Crystal & Symmetry & System & Functional & Remark & Result & measured \\
\hline
rubidium lanthanum tungstate & C2/m, monoclinic & chlorine dopant on an oxygen site (Cl_O) (site 4 of 5), 1 in 16 & DD-RSH-CAM & doubtful & calculated widest gap near the Fermi level 3.786 eV & - \\
Ga8Te4Se3S & P1, triclinic & neutral missing selenium atom (v_Se) (site 3 of 3), 32-atom cell & PBE0 & - & calculated widest gap near the Fermi level 1.617 eV; calculated gap between filled and empty levels 1.617 eV & - \\
SrBi2TiO6 & R3, rhombohedral & antimony dopant on a bismuth site (Sb_Bi) (6-fold site), 1 in 6 & r2SCAN & - & calculated widest gap near the Fermi level 2.688 eV; calculated gap between filled and empty levels 2.688 eV & - \\
SnPt2S2Se4 & Cm, monoclinic & neutral missing selenium atom (v_Se) (site 1 of 4), 36-atom cell & HSEsol & doubtful & calculated widest gap near the Fermi level 0.696 eV & - \\
TiRuO3 & R-3, rhombohedral & neutral missing oxygen atom (v_O), 40-atom cell & HSE06 & - & calculated widest gap near the Fermi level 1.587 eV; calculated gap between filled and empty levels 1.587 eV & - \\
Ga2AlTe3 & C2/m, monoclinic & - & HSE06+D3(BJ) & - & calculated widest gap near the Fermi level 1.892 eV; calculated gap between filled and empty levels 1.892 eV & - \\
Sc2In2AlN5 & R-3m & - & HSE12 & - & calculated widest gap near the Fermi level 2.967 eV; calculated gap between filled and empty levels 2.967 eV & - \\
Cs2Li4AsSb & Pmm2, orthorhombic & neutral missing cesium atom (v_Cs) (16-fold site), 32-atom cell & r²SCAN+D3(BJ) & - & calculated widest gap near the Fermi level 1.197 eV; calculated gap between filled and empty levels 0.000 eV & - \\
Ti5Pt5Ge3Si2 & R3m, rhombohedral & gold dopant on a platinum site (Au_Pt) (site 2 of 5), 20% Au & PBEsol & doubtful: the moment doesn't fit the electron count, so bands are partly filled on this k-mesh & calculated widest gap near the Fermi level 0.807 eV; calculated gap between filled and empty levels 0.000 eV & - \\
YZnAsO & R-3m & - & r2SCAN & - & calculated widest gap near the Fermi level 1.120 eV; calculated gap between filled and empty levels 1.120 eV & YZnAsO (P4/nmm): band gap = 1.9 eV (optical) \\
cryolite-type sodium hexafluorovanadate(III) & - & - & SOGGA & - & calculated widest gap near the Fermi level 4.500 eV; calculated gap between filled and empty levels 0.000 eV & - \\
Sn3Ge3Si4 & Cm, monoclinic & - & HSE06 & - & calculated widest gap near the Fermi level 0.576 eV; calculated gap between filled and empty levels 0.576 eV & - \\